With rev-vdW-DF2, we obtain for PbCO3 (R32) a mean atomic volume of 15.1 Å³ per atom. As measured, PbCO3 (Pnma) has a volume of 13.50 Å³/atom (diffraction).